| crystal | symmetry | case | theory | remark | volume [Å³/atom] | expt. |
|---|---|---|---|---|---|---|
| Cu2HgSiS4 | Pmn21 | - | SevenNet-l3i5 (machine-learned potential) | - | 19.7 | - |
| rhombohedral Mo15Sn2Se19 | #167 | under biaxial strain of -1% in the (0001) plane | GGA-PBEsol | - | 21.1 | - |
| trigonal Ga3As2Sb | #164 | - | PET-OMat-S (machine-learned potential) | - | 21.2 | - |
| NaLuTe2 | R-3m | - | MACE-MPA-0 (machine-learned potential) | - | 31.1 | - |
| tetragonal BaWO4 | - | -1.2% [001] uniaxial strain | mBEEF | - | 17.2 | - |
| orthorhombic SrMg2O3 | #71 | - | HSE | - | 12.2 | - |
| AuLiS | Cmcm | - | GGA-PBEsol | - | 19.0 | AuLiS (Fddd): volume 18.69 Å³/atom (153 K, diffraction) |
| sulvanite-type Cu3VSe4 | - | starting from the P-43m structure | r²SCAN | - | 21.8 | - |
| rhombohedral Sc4PtNi2Sn | #166 | - | r²SCAN | - | 17.9 | - |
| tetragonal EuCuSF | #129 | - | PET-OMat-S (machine-learned potential) | - | 16.6 | volume 16.85 Å³/atom (diffraction) |
| PtPdNi2SiGe3 | Pm | - | r²SCAN | - | 14.5 | - |
| triclinic SiO2 | #1 | -1% [100] uniaxial strain | HSE | - | 17.0 | unstrained SiO2 (P1): volume 14.74 Å³/atom (diffraction) |
| orthorhombic Al5Ga3N8 | #21 | +1.5% [100] uniaxial strain | GGA-PBEsol | - | 8.8 | - |
| monoclinic TaNb10 | #12 | under biaxial strain of +1.5% in the (001) plane | GGA-PBEsol | - | 17.6 | - |
| Hf2C | P-3m1 | - | AM05 | - | 16.1 | - |
| Pt4Au2Ag3 | C2/m | - | HSE | - | 16.3 | - |
| hexagonal Hf4AuHgC2 | #187 | - | MACE-MPA-0 (machine-learned potential) | - | 16.9 | - |
| trigonal MgHg2ZnTe4 | #156 | - | PET-OMAD-S (machine-learned potential) | - | 32.6 | - |
| rhombohedral MgZn6Te7 | #160 | under biaxial strain of +2.25% in the (11-20) plane | GGA-PBEsol | - | 29.5 | - |
| Gd2Co2B3C | P1 | at 1.5 GPa | MACE-MPA-0 (machine-learned potential) | - | 13.0 | - |
| higher manganese silicide Mn4Si7 | - | -1.6% [001] uniaxial strain | TM | doubtful: the cell isn't fully relaxed | 11.4 | unstrained Mn4Si7 (P-4c2): volume 12.12 Å³/atom (diffraction) |
| triclinic Ge8H24N6NiO4 | #2 | - | rVV10 | - | 12.2 | - |
| tetragonal PuSi3 | #123 | - | MACE-MPA-0 (machine-learned potential) | - | 16.4 | - |
| orthorhombic Sc2VAsO8 | #38 | under biaxial strain of +2.25% in the (001) plane | GGA-PBEsol | - | 13.2 | - |